First-principles data

| compound | symmetry | system | functional | remark | result | measured |
|---|---|---|---|---|---|---|
| ordered GaP₀.₅As₀.₅ | Pmn2₁ | +0.8% strain applied along the [010] axis | HSE06@PBE | - | theoretical smallest direct gap 1.927 eV | GaP0.5As0.5 (alloy, F-43m): smallest direct gap = 2.04 eV (polycrystal, 1e+17 carriers per cm³, 300 K, electroreflectance) |
| Co2Ge | Pnma | +2% biaxial strain in the (010) plane | PET-OMat-S (machine-learned potential) | - | energy relative to the unstrained cell 7.661 meV/atom; mean in-plane stress, positive in tension 5.008 GPa | - |
| ordered W₀.₅Mo₀.₅N | P3m1 | (101̄0) plane strained biaxially by +1.5% | LDA | doubtful: the average over energy may be far from the value at the Fermi level itself, and can even change the other way | density of states within about 0.2 eV of the Fermi level 0.642 states/eV per atom | - |
| bridgmanite (MgSiO₃) | Pnma | - | HSE06@PBE | - | theoretical band gap 8.2 eV | MgSiO3 (enstatite, Pbca): band gap = 8.8 eV (300 K, normal-incidence specular reflectance) |
| RuMo | R3̄m | in the TaRu lattice | PBEsol | - | density of states within about 0.2 eV of the Fermi level 1.236 states/eV per atom; mean Fermi velocity 4.984 10⁵ m/s | - |
| Zn₂PBr | P6̄m2 | - | SevenNet-0 (machine-learned potential) | without LO-TO splitting | highest zone-center phonon 214 cm-1 | - |
| rock-salt LaAs | Fm3̄m | (001) plane strained biaxially by -3% | PBEsol | doubtful | density of states within about 0.2 eV of the Fermi level 0.133 states/eV per atom | - |
| CuAu-I ordered InGaAs2 | P-4m2 | - | HSE06 | - | theoretical smallest direct gap 0.672 eV | Ga0.5In0.5As (alloy, F-43m): band gap = 0.72 eV (polycrystal, 300 K, direct, n = 5e16 to 2.5e18 cm-3, photoconductivity) |
| molybdenite (MoS₂) | P6₃/mmc | under 1 GPa | rev-vdW-DF2 | - | elastic constant C33 70.53 GPa; elastic constant C44 21.47 GPa | MoS2 (P63/mmc): C44 = 18.1 GPa (extrapolated to the bulk, at room temperature, by Raman spectroscopy of interlayer modes, on thin flakes of 2 to 13 layers); MoS2 (P63/mmc) at ambient pressure: C33 = 52 GPa |
| Ag2PbAsI | P3m1 | - | MACE-MPA-0 (machine-learned potential) | - | elastic constant C44 7.93 GPa; Poisson's ratio (Hill average) 0.356; longitudinal speed of sound in a polycrystal 2.440 km/s; transverse speed of sound in a polycrystal 1.153 km/s; elastic Debye temperature 125.1 K | - |
| SnGeSeTe | R3m | +2% uniaxial strain along [0001] | vdW-DF-cx | - | volume 27 Å³/atom | - |
| Bi₂O₂Se | I4/mmm | (001) plane strained biaxially by -1.6% | MACE-MPA-0 (machine-learned potential) | - | lowest optical phonon at the zone centre (negative if imaginary) 53.85 cm⁻¹ | - |
| ordered Sc₀.₂₅In₀.₅Ga₀.₂₅N | Cm | under 2.5 GPa | PBEsol | - | lattice constant a 12.45 Å; lattice constant b 3.410 Å; lattice constant c 5.907 Å; density 5.995 g/cm³; mean distance to the nearest neighbour 2.026 Å; shortest distance from Sc to its first shell of neighbours 2.045 Å | - |
| NiCu₃ | I4/mmm | +1% strain applied along the [100] axis | r2SCAN | - | volume 11 Å³/atom | - |
| Co₃FeHoB | P6/mmm | - | PBE | - | volume 12 Å³/atom | - |
| FeHfNO | R3m | - | MACE-MPA-0 (machine-learned potential) | - | lowest optical phonon at the zone centre (negative if imaginary) 82.17 cm⁻¹ | - |
| InAuS₂ | P3m1 | - | LDA | - | formation energy -0.3 eV/atom | - |
| ordered Sn₀.₅Ge₀.₅O₂ | Cmmm | [001], [010] shear strain component = +5.4% | PBE | without LO-TO splitting | highest zone-center phonon 729 cm-1 | - |
| AuBa₂SbS₄ | Pmmm | - | PBE | doubtful: it relaxed to a cell whose proportions differ from the given one's by over 8% | density of states within about 0.2 eV of the Fermi level 0.139 states/eV per atom | - |
| L11 CuNi | R3̄m | - | rev-vdW-DF2 | doubtful | density of states within about 0.2 eV of the Fermi level 0.788 states/eV per atom | - |
| SnGeSi2O8 | P1 | +0.75% uniaxial strain along [001] | r2SCAN | - | theoretical band gap 4.0 eV | - |
| La2Ti2O7 | Cmc21 | -2.25% biaxial strain in the (001) plane | r2SCAN0 | - | theoretical smallest direct gap 5.968 eV | unstrained La2Ti2O7 (monoclinic perovskite, P21): band gap = 3.8 eV |
| CoFeNi | I4mm | - | PBE | - | magnetic moment 1.7 μB/atom | Fe0.3333Co0.3333Ni0.3333 (alloy, Fm-3m): saturation moment per atom = 1.7 μB (5 K, SQUID magnetometry) |
| HfTi3O8 | Immm | +1.5% uniaxial strain along [010] | PBE | - | hole mass (harmonic mean over directions) 3.455 m_e; energy relative to the unstrained cell 2.738 meV/atom; uniaxial stress, positive in tension 5.175 GPa | - |
| AlCuTi₂ | Cmmm | under 6 GPa | PBEsol | - | volume 14 Å³/atom | - |
| ordered Cd₀.₅Hg₀.₅Cl₂ | P4̄m2 | - | PBE+D3(BJ) | doubtful: the cell is unstable against strain in DFT | elastic constant C11 40.69 GPa; elastic constant C12 36.45 GPa; elastic constant C13 22.18 GPa; elastic constant C33 15.47 GPa; elastic constant C44 -23.86 GPa | - |
| NiCo₇Fe₈ | P4/mmm | (001) plane strained biaxially by -0.5% | PBE | - | density of states within about 0.4 eV of the Fermi level 0.810 states/eV per atom; spin polarisation near the Fermi level -60.57 %; largest spin moment on one atom 2.814 μB; energy relative to the unstrained cell 0.434 meV/atom; mean in-plane stress, positive in tension -1.039 GPa | - |
| Co₂SrO₃ | Cmmm | ferromagnetic configuration | PBE | - | formation energy -1.4 eV/atom | - |
| AlCo₂Ta | P4/mmm | - | SevenNet-l3i5 (machine-learned potential) | doubtful: it relaxed to a cell whose proportions differ from the given one's by over 8% | bulk modulus 197 GPa | - |
| TaLi₂PO₆ | R3 | - | PBE | - | hole mass (harmonic mean over directions) 2.241 m_e | - |
| BNbC₂ | R3m | - | PBE | without LO-TO splitting | highest zone-center phonon 773 cm-1 | - |
| Nb₂MoHfN₄ | Pmm2 | in the HfZrNb₂N₄ lattice | PBEsol | - | density of states within about 0.2 eV of the Fermi level 0.219 states/eV per atom | - |